Computed values

At the AM05 level, AgW3 [P2/m] (+1% (010) biaxial strain) shows a volume per atom of 16.1 A^3/atom.

At the optB86b-vdW level, ZrTi [P-3m1] shows a DOS within ~0.2 eV of E_F of 1.062 states/eV per atom and a mean Fermi velocity ⟨v_F⟩ of 2.459 10⁵ m/s.

At the rev-vdW-DF2 level, CuO4Sn3 [P4mm] shows a volume per atom of 16.7 A^3/atom.

According to r2SCAN, AsIn4P3 [Cm] (+1% (001) biaxial strain) has a maximum distance from In to its first-shell neighbors of 2.641 Å and a strain perpendicular to the (001) plane of -0.857 %.

At the revPBE level, AlInSb2 [P-4m2] (+1% (110) biaxial strain) shows a hole conductivity effective mass (directional harmonic mean) of 0.079 m0.

According to GW (G0W0@PBEsol), sodium bromide (NaBr) [Pm-3m] has a calculated smallest valence-to-conduction band gap at the same k-point of 5.776 eV. In experiments on NaBr (rock-salt, Fm-3m), the band gap is 7.5 eV (approximate).

At the BLYP level, BiCaFHg [P4/nmm] shows a DOS within ~0.2 eV of E_F of 0.204 states/eV per atom.

At the PBE+D3(BJ) level, Sb3ScSe2Te4 [R3m] (remark: doubtful: the gap is so narrow that the bands may be inverted) shows an average electron effective mass of 0.18 m0.

According to PBEsol, C8GeSi7 [R3m] has a crystal density of 3.598 g/cm^3, an average nearest-neighbour interatomic distance of 1.891 Å, an a of 3.099 Å, a unit-cell parameter c of 60.81 Å and a mean Ge-site bond distance (CN = 4) of 1.940 Å.

According to rev-vdW-DF2, moncheite (platinum ditelluride) (remark: without LO-TO splitting) has an ω_max(Γ) of 164 1/cm.

According to MACE-MPA-0 (machine-learned potential), CuFeZr2O6 [R3] has a G_VRH of 49.39 GPa, a Hill Young's modulus E_H of 133.7 GPa, a c11 of 263.0 GPa, a c12 of 154.1 GPa, a c13 of 96.10 GPa and a c33 of 190.1 GPa.

At the LDA level, Al8As7Sb [Pm] (+2% equibiaxial strain in (001), other strain components zero) shows a calculated bandgap energy of 0.98 eV.

According to r2SCAN, CHf6N5 [P-3m1] (-0.5% uniaxial deformation along [1-100]) has a mean transverse strain ε_trans of 0.134 %.

According to PBEsol, In2P2Sr [P6_3/mmc] (+1.5% uniaxial deformation along [0001]) has an a of 4.080 Å, a unit-cell parameter c of 18.01 Å, a crystal density of 4.852 g/cm^3, an average nearest-neighbour interatomic distance of 2.709 Å, a shortest Sr–neighbor distance in the first coordination shell of 3.060 Å and a maximum distance from Sr to its first-shell neighbors of 3.060 Å. When unstrained In2P2Sr (hexagonal layered, P63/mmc) is measured, a = 4.095, c = 17.812 Å (single crystal, quoted from earlier crystal growth work).

According to SevenNet-l3i5 (machine-learned potential), Co2IrSi6 [P-3m1] (pressure: 5 GPa) has a volume per atom of 13.2 A^3/atom.

At the PET-MAD-S 1.6 (machine-learned potential) level, LiTlTaP3 [Ama2] shows a minimum optical phonon frequency ω_min at the Γ point (imaginary modes negative) of -157.7 1/cm.